Simulation summary

formula & space group & theory & remark & result & experimental value \\
\hline
MgMn4GeAs2 & Aem2 & r2SCAN meta-GGA & - & largest atomic moment 4.08 μB; magnetisation 0.00 T; lead of parallel spins over the best other order -370 meV per magnetic atom & - \\
Lu6VSb2 & P-62m & r2SCAN meta-GGA & - & largest atomic moment 2.26 μB; magnetisation 0.02 T; size of the spin polarisation at Fermi level 50 %; lead of parallel spins over the best other order 76.6 meV per magnetic atom & - \\
Na2V2P2O & I4/mmm & r²SCAN+rVV10 & - & largest atomic moment 1.23 μB; magnetisation 0.00 T; size of the spin polarisation at Fermi level 0.0 %; lead of parallel spins over the best other order -13 meV per magnetic atom & - \\
CuIn2TiO6 & Pmma & r²SCAN+U & - & largest atomic moment 0.66 μB; magnetisation 0.00 T; lead of parallel spins over the best other order -4 meV per magnetic atom & - \\
K3GdAs2S8 & C2/c & r²SCAN+rVV10 & the magnetic order is undecided & largest atomic moment 6.99 μB; magnetisation 0.22 T; lead of parallel spins over the best other order 0.0 meV per magnetic atom & - \\
Sr3Co2O5(OH)2·2H2O & P1 & r²SCAN+rVV10 & - & largest atomic moment 2.62 μB; magnetisation 0.00 T; lead of parallel spins over the best other order -187 meV per magnetic atom & - \\
LiRhF6 & R-3 & DFT (PBE) & - & largest atomic moment 0.93 μB; magnetisation 0.21 T; size of the spin polarisation at Fermi level 100 %; lead of parallel spins over the best other order 17 meV per magnetic atom & - \\
hexagonal iron germanide & P6/mmm & r2SCAN meta-GGA & the magnetic order is undecided & largest atomic moment 2.34 μB; magnetisation 0.00 T; size of the spin polarisation at Fermi level 0.0 %; lead of parallel spins over the best other order -1 meV per magnetic atom & ordered moment 1.67 μB (hexagonal, for Fe, 4.2 K); FeGe (cubic B20, P213): saturation moment per atom 0.5 μB \\
Ca6Ni8Zn15 & Fm-3m & r2SCAN meta-GGA & - & largest atomic moment 0.08 μB; magnetisation 0.03 T; size of the spin polarisation at Fermi level 5 %; lead of parallel spins over the best other order 9 meV per magnetic atom & - \\
EuHfO3 & R-3c & r2SCAN meta-GGA & - & largest atomic moment 6.73 μB; magnetisation 1.20 T; lead of parallel spins over the best other order 1 meV per magnetic atom & - \\
HfCoH3 & Cmcm & r2SCAN meta-GGA & - & largest atomic moment 1.06 μB; magnetisation 0.00 T; size of the spin polarisation at Fermi level 0.0 %; lead of parallel spins over the best other order -52 meV per magnetic atom & - \\
LiCoSO3F3 & P-1 & r²SCAN+U & the magnetic order is undecided & largest atomic moment 2.64 μB; magnetisation 0.31 T; lead of parallel spins over the best other order 0.0 meV per magnetic atom & - \\